Formula	Symmetry	Method	Formation energy from the elements [eV atom⁻¹]	expt.
PdGa	P213	vdW-DF2	-0.44	formation enthalpy = -143.2 kJ/mol (powder, direct synthesis calorimetry)
dilithium molybdate	R-3	r²SCAN+D3	-2.32	formation enthalpy = -363.36 kcal/mol (298 K)
1T-TiS2	P-3m1	vdW-DF-cx	-1.40	formation enthalpy = -407 kJ/mol (powder, thermochemical tables of Kubaschewski et al.)
post-perovskite PtCaO3	-	BLYP	-1.68	-